Simulation summary

At the PBEsol level, CsCl-type CaHg (space group Pm-3m) (wavelength: 633, thickness: 10) shows a smallest eigenvalue of the plasma frequency tensor of 6.41 eV, a principal plasma energy ratio ħω_p,mid/ħω_p,max of 1, a reflectance (633 nm) of 69 %, a plasmonic figure of merit −ε′/ε″ at 633 nm of 1.22, a lightness L* of 82 and a CIELAB a* of 3. According to r2SCAN, monoclinic NbTiLaO₆ (space group Cc) has an electronic contribution to the dielectric constant from r2SCAN of 4.71. According to HSE06, orthorhombic KLiZnN₁₂ (space group I222) has a calculated smallest direct band-gap energy E_g,dir of 5.17 eV. At the r2SCAN level, ZrI2 (space group Pmn21) shows an electron effective mass for density of states calculations of 4.44 m_e, a smallest principal value of the conduction-band effective mass tensor of 0.40 m_e, an energy of the next band above the CBM at the same k-point, relative to the CBM of 0.01 eV, a valence-band DOS effective mass of 1.26 m_e, a smallest principal effective mass of holes of 0.75 m_e and an effective hole mass m_h* along the direction of largest mass of 1.01 m_e. According to the learned potential PET-MAD, at its own relaxed structure and not DFT's, rhombohedral Zn₂LaLiI (space group R-3m) has a V_0 (MLIP-relaxed structure) of 23.71 A^3/atom, a ML-potential energy of formation for structures optimised with the same potential of -0.749 eV atom⁻¹ and a formation energy with respect to competing phases, with relaxations and energies from the same ML interatomic potential of 60 meV per atom. At the HSE06 level, half-Heusler LiCdP (space group F-43m) shows an electronic contribution to the dielectric constant of 8.80, a lowest optical phonon frequency ω_opt(Γ) of 210 cm^-1 and a highest zone-centre vibrational frequency including the LO shift of 353 cm^-1. At the HSE06 level, rhombohedral AlBN₂ (space group R-3m) shows a formation energy per atom of -1.02 eV atom⁻¹. At the r2SCAN+rVV10 level, orthorhombic Ag₂KCl₃ (space group Immm) shows a calculated E_gap of 1.70 eV. At the r2SCAN+rVV10 level, orthorhombic InTeI (space group Pmn2₁) shows a conduction-band effective mass of 0.27 m_e. At the r2SCAN level, tetragonal Pb₂TlLa (space group P4/mmm) shows a density of 10.58 g/cc, a decomposition energy ΔE_d (compound minus competing phases) of -7 meV per atom, a cohesive energy (E_coh) of 3.45 eV atom⁻¹ and a density of states at the Fermi energy of 0.32 per eV per atom. At the r2SCAN, for one domain at 0 K level, trigonal YBaIO₆ (space group P312) shows an absolute c-axis piezoelectric strain coefficient d_33 of 0.0 pC/N. According to r2SCAN+rVV10 with independent particles and HSE06's gap, at long wavelengths, monoclinic NaSbSe₂ (space group C2/c) has an IPA birefringence Δn(0) in the static limit of 0.406 and a n(0) (IPA) of 3.21. At the PBEsol level, tetragonal RuTi₂MgH₄ (space group P4/mmm) shows a calculated E_gap of 0.00 eV. According to HSE06 with spin-orbit coupling where it matters, averaged at 300 K, MoSe2 (space group P63/mmc) has a ⟨m_h*⟩ (HSE06) of 0.77 m_e. When MoSe2 (P63/mmc) is measured, the hole mass is 0.6 m_e (monolayer, 80 K, micro-ARPES). At the r2SCAN level, tetragonal Ni₂MgSi₂ (space group I4/mmm) shows a bulk resistivity at room temperature of 15.1 uOhm cm. According to HSE06, tetragonal ZnMg₃O₄ (space group I4/mmm) has a volume of 9.4 A^3/atom. According to r2SCAN, cubic PdLaSb (space group F-43m) (temperature: 300) has a r2SCAN Boltzmann-transport lattice thermal conductivity κ_l along the best-conducting direction at 300 K of 1.68 W m-1 K-1, an isotopically pure average lattice thermal conductivity at 300 K (r2SCAN, BTE) of 1.69 W m-1 K-1, a four-phonon contribution to the total scattering rate of heat-carrying phonons at 300 K (BTE, r2SCAN) of 15 % and a thermal-conductivity-weighted median phonon mean free path at 300 K from r2SCAN BTE calculations of 9.3 nm. According to rev-vdW-DF2, trigonal ZnCaAsI (space group P-3m1) has a calculated E_gap of 0.58 eV. At the r2SCAN level, monoclinic WAlO₄ (space group C2/m) shows a formation energy per atom of -2.71 eV atom⁻¹. According to Boltzmann equation in PET-OMAD (on a structure that the potential relaxed and DFT didn't), rhombohedral InF₃ (space group R-3c) (temperature: 300) has a cutoff MFP giving half of the total lattice thermal conductivity at 300 K by the BTE with a machine-learned force field of 13.3 nm. At the r2SCAN, from the optical spectrum level, tetragonal AuNa₂ (space group I4/mcm) shows an ω_p,intra of 5.90 eV. At the r2SCAN level, Li5AlSe (space group P4/mmm) shows a density of 1.89 g/cc, a decomposition energy ΔE_d (compound minus competing phases) of 78 meV per atom, a cohesive energy (E_coh) of 2.61 eV atom⁻¹ and a density of states at the Fermi energy of 0.11 per eV per atom. According to PBEsol, tetragonal Ga₄Cu₂NbTi (space group I4/mmm) has a minimum eigenvalue of the electron-phonon resistivity tensor ρ_e-ph at 300 K of 9.94 uOhm cm, an electrical resistivity anisotropy ratio (max/min) of 1.26, a phonon-limited electrical resistivity at 77 K from the Ziman formula of 1.59 uOhm cm, a phonon-limited temperature coefficient of resistivity α (300 K) of 0.37 % per K, a Drude relaxation time at 300 K of 18.1 fs and a ħω_p (PBEsol) of 4.84 eV. At the r2SCAN+rVV10 level, Ba2Mn2AuP3 (space group P3m1) shows a largest local moment of 3.92 μ_B, a μ_0M_s of 0.00 T, a spin polarization ratio at the Fermi energy (absolute value) of 0.0 % and an energy of the lowest non-ferromagnetic order relative to the ferromagnetic state of -309.3 meV per magnetic atom.